DFT results

formula	symmetry	system	theory	result	experiment
Ti3Al5	Pmmm	+1.5% biaxial strain in the (001) plane	rSCAN	near-Fermi-level density of states (DOS, window half-width ≈ 0.2 eV) 0.537 states/eV per atom	-
Na6AsPS4Se4	P1	under biaxial strain of +0.5% in the (001) plane	DFT-PBEsol	directional harmonic mean hole mass ⟨1/mh*⟩⁻¹ 0.857 m0; strain energy Es -0.004 meV atom⁻¹; average in-plane stress (tensile positive) 0.194 GPa	-
LaHO2	P21/m	under biaxial strain of -3% in the (001) plane	DFT-PBEsol	effective mass of electrons 0.56 m0	-
palladium (Pd)	Cmcm	-	DFT-PBEsol	volume per atom 15.3 A^3/atom	Pd (Fm-3m): volume = 14.71 Å³/atom (diffraction)